First-principles data

Calculations on ordered In0.5Ga0.5P0.5As0.5 (I2_12_12_1, no. 24) (-0.5% [010] uniaxial strain) with PBEsol yield a calculated smallest valence-to-conduction band gap at the same k-point of 0.364 eV.
With GFN1-xTB (tight binding), we obtain for In4PAs3 (I-42m) a lowest zone-centre optic mode frequency (negative when imaginary) of 18.85 1/cm.
With PBEsol, we obtain for Zr3Si3N8 (R-3m) a volume of 10.8 Å³ per atom.
Calculations on Ge2SiC (Cm, no. 8) with PBEsol (remark: doubtful: the k-mesh, or the interpolation on it, may be too coarse) yield a near-Fermi-level density of states (DOS, window half-width ≈ 0.2 eV) of 0.322 states/eV per atom.
With PBEsol, we obtain for TaNbCo4 (P-6m2) (+2% biaxial strain in the (0001) plane) a volume of 12.5 Å³ per atom.
In the lab, MgO (Fm-3m) at ambient pressure shows a band gap of 7.8 eV (direct). Calculations on h-BN-type MgO (under an applied pressure of 4 GPa) with PBE0@PBE yield a calculated smallest valence-to-conduction band gap at the same k-point of 5.872 eV.
Calculations on Sn6C5Ge (P3m1, no. 156) (under an applied pressure of 8 GPa) with PBE+D3 yield a calculated band-gap energy of 0.00 eV.
With PBEsol, we obtain for V2WRe (Fm-3m, no. 225) a mass per unit volume of 14.17 g/cm^3, an average nearest-neighbour interatomic distance of 2.619 Å, an a-axis lattice constant of 6.048 Å and a ⟨d_NN⟩ (Re site, 8-fold coordination) of 2.619 Å.
Calculations on FeCoO2 (P3m1, no. 156) (+0.75% [0001] uniaxial strain) with MACE-MPA-0 (machine-learned potential) yield a volume of 10.7 Å³ per atom.
In experiments on In2O3 (R-3c), the volume is 12.61 Å³/atom (diffraction). Calculations on rh-In2O3 with PBE yield a volume of 13.5 Å³ per atom.
With PBE, we obtain for Cs2RbF3 (I4/mmm, no. 139) a mass per unit volume of 4.170 g/cm^3, an average nearest-neighbour interatomic distance of 2.917 Å, an a-axis lattice constant of 4.251 Å, a lattice parameter c of 18.00 Å and a ⟨d_NN⟩ (F site, 6-fold coordination) of 3.004 Å.
Calculations on Ba2TiNbO6 (Fm-3m) with LDA yield a near-Fermi-level density of states (DOS, window half-width ≈ 0.2 eV) of 0.215 states/eV per atom.
With LDA, we obtain for Ge2Ga2Te5 (P-3m1, no. 164) an E_f of -0.14 eV per atom.
Calculations on TaW3S2Se6 (Pm) (-1.5% uniaxial strain along [001]) with LDA yield a near-Fermi-level density of states (DOS, window half-width ≈ 0.4 eV) of 0.258 states/eV per atom, an energy difference ΔE with respect to the unstrained lattice of 1.234 meV per atom and a σ (uniaxial, tension positive) of -1.447 GPa.
Calculations on NbMo3 (Cmmm, no. 65) with PBE yield an a-axis lattice constant of 3.192 Å, a b of 4.531 Å, a lattice parameter c of 9.021 Å, a mass per unit volume of 9.691 g/cm^3 and an average nearest-neighbour interatomic distance of 2.729 Å.
With PBEsol0, we obtain for Ru4GeSi3 (R3) (remark: doubtful: the step to a band edge, which was taken from another method's bands, may not hold here) a calculated smallest valence-to-conduction band gap at the same k-point of 1.361 eV.